compound, space group, case, functional, remark, result, experimental value
AgRhF4, Cmmm, -, rVV10, -, volume 15.0 A^3/atom, -
Co2AlSi2, P-3m1, "+3% biaxial strain in the (0001) plane, other dimensions held", PET-OMat-S (machine-learned potential), without LO-TO splitting, highest phonon wavenumber at q = 0 (without LO–TO splitting) 407 cm-1, -
YMoN3, "Cmcm, orthorhombic", -, r2SCAN, -, formation energy -1.11 eV atom⁻¹, -
Ni6InSb, "P-6m2, hexagonal", -, LDA, -, volume 12.1 A^3/atom, -
YGaGe2, "P4/mmm, tetragonal", -, LDA, without LO-TO splitting, highest phonon wavenumber at q = 0 (without LO–TO splitting) 213 cm-1, -
Lu3InN, "Pm-3m, cubic", on the lattice of Sc3InN, HSE06, -, calculated E_gap 0.00 eV, -
TiMo2Al9, Fmmm, -, LDA, -, calculated E_gap 0.00 eV, -
HfIr2B2, "I4/mmm, tetragonal", on the lattice of HfCo2B2, PBEsol, -, density of states within about 0.2 eV of the Fermi energy 0.379 states/eV per atom, -
ordered Sb2S0.5Se2.5, "C2/m, monoclinic", -, PET-MAD-S 1.6 (machine-learned potential), -, lowest ω_opt(Γ) (< 0 if imaginary) -126.6 cm-1, -
ZrIr2Pt, "Cmmm, orthorhombic", -, r2SCAN, -, volume 15.7 A^3/atom, -
magnesium dibromide (MgBr2), "P63mc, hexagonal", on the lattice of MgCl2, LDA (VWN), -, calculated minimum direct energy gap 4.536 eV, unstrained MgBr2 (P-3m1): band gap = 8.2 eV
Zr2Si3C4Ge, I-4m2, -, PBEsol, -, incompressibility 146 GPa, -
3R-tungsten(IV) selenide, "R3m, rhombohedral", -, LDA, -, formation energy -0.60 eV atom⁻¹, WSe2 (P63/mmc): formation enthalpy = -185.3 kJ/mol (298 K)
Ag2HgSnS2Se2, "C2, monoclinic", -, PBEsol, -, volume 25.5 A^3/atom, -
ordered Ge0.1Si0.9, "I-4, tetragonal", -, HSE06, -, calculated minimum direct energy gap 1.859 eV, -
NbTaV, Imma, -, LDA, -, density of states within about 0.2 eV of the Fermi energy 1.300 states/eV per atom, -